Calculated properties

[r2SCAN] Cs2Cu2TiSe4 (space group P42/mcm): volume = 28 Å^3/atom [experiment: volume = 27.08 Å³/atom (153 K, diffraction)]
[r2SCAN] Ca4GeN4 (space group P-1): volume = 15 Å^3/atom
[r2SCAN+U] FeNb2O6 (space group Pbcn): volume = 12 Å^3/atom [experiment: volume = 11.43 Å³/atom (diffraction)]
[r2SCAN+rVV10] CdBe2Se3 (space group Fdd2): volume = 20 Å^3/atom
[r2SCAN+rVV10] antifluorite lithium sulphide: volume = 15 Å^3/atom [experiment: volume = 15.62 Å³/atom (diffraction)]
[r2SCAN+rVV10] Ni5Cu2Sb (space group I4/mmm): volume = 12 Å^3/atom
[r2SCAN] ScTiN2 (space group I41/amd): volume = 10 Å^3/atom
[r2SCAN] Mg14SnBi (space group P-6m2): volume = 23 Å^3/atom
[r2SCAN+rVV10] CuIn2AsTe2 (space group Imm2): volume = 29 Å^3/atom
[HSE06] ZnCN2 (space group P42/mmc): volume = 20 Å^3/atom [experiment: ZnCN2 (I-42d): volume = 13.16 Å³/atom (293 K, diffraction)]
[r2SCAN] Nb5Si3 (space group P63/mcm): volume = 16 Å^3/atom [experiment: Nb5Si3 (I4/mcm): volume = 16.03 Å³/atom (diffraction)]
[r2SCAN] Sr2Rh12Si7 (space group P-6): volume = 15 Å^3/atom